DFT results

Cu2SnSeS2 (Cc) by HSE06 hybrid DFT => atomic volume 21.4 Å³/atom
In2CoNiSn2 (R3m), (11-20)-plane biaxial strain: +0.8% by r2SCAN meta-GGA => atomic volume 19.6 Å³/atom
Sc2AgCu2 (I4/mmm) by r2SCAN meta-GGA => atomic volume 16.9 Å³/atom
Al2HfVN4 (R3m) by PET-OMat-S (machine-learned potential) => atomic volume 9.4 Å³/atom
Sr2PtO2F2 (I4/mmm) by DFT (PBEsol) => atomic volume 14.8 Å³/atom
Ca2ZnO3 (P-3m1) by r2SCAN meta-GGA => atomic volume 12.4 Å³/atom
Ni8Zn5HgGe2 (Cmmm), +1.6% biaxial strain in the (001) plane by r2SCAN meta-GGA => atomic volume 12.3 Å³/atom
BeZn2Se2Te (P3m1), (10-10)-plane biaxial strain: +0.75% by r2SCAN meta-GGA => atomic volume 23.0 Å³/atom
LiLa2RuO6 (C2/m) by SevenNet-l3i5 (machine-learned potential) => atomic volume 12.6 Å³/atom [lab value: LiLa2RuO6 (P21/c): volume = 12.20 Å³/atom (diffraction)]
LiZrPdAl (P-43m) by DFT (PBEsol) => atomic volume 15.8 Å³/atom
Ta3Mo5 (Imm2), (100)-plane biaxial strain: +1% by PET-OMat-S (machine-learned potential) => atomic volume 16.8 Å³/atom
TaMoIrRh (Pmmm) by HSE06 hybrid DFT => atomic volume 15.0 Å³/atom
CdAs2 (I4_122), (100)-plane biaxial strain: +0.8% by HSE06 hybrid DFT => atomic volume 25.6 Å³/atom
FeCo3Al2 (P4/mmm), under uniaxial strain of -0.5% in the [001] direction by DFT (PBEsol) => atomic volume 11.2 Å³/atom
PdPtSi2 (P4mm), -0.5% uniaxial strain along [100] by DFT (PBEsol) => atomic volume 14.1 Å³/atom
C7H5N3S6 (P-1) by rVV10 => atomic volume 13.6 Å³/atom
AgLi2IrH6 (P-3m1), (0001)-plane biaxial strain: +0.5% by DFT (PBEsol) => atomic volume 10.4 Å³/atom
Hf2Nb3MoN6 (Amm2), -2% biaxial strain in the (001) plane by r2SCAN meta-GGA => atomic volume 10.6 Å³/atom
HfPtIn5 (P4/mmm) by vdW-DF-C09 => atomic volume 22.1 Å³/atom
Co4ZnGa3 (P4/mmm) by HSE06 hybrid DFT => atomic volume 11.5 Å³/atom
Pb5Zn2Se2Te5 (R3m) by GFN1-xTB (tight binding) => atomic volume 27.4 Å³/atom
PSF3 (Pmn2_1) by r²SCAN+D3(BJ) => atomic volume 17.6 Å³/atom
ZrFePd2 (I4/mmm) by EAM (force field) => atomic volume 15.9 Å³/atom
HfCr2C2 (R-3m) by r2SCAN meta-GGA => atomic volume 10.9 Å³/atom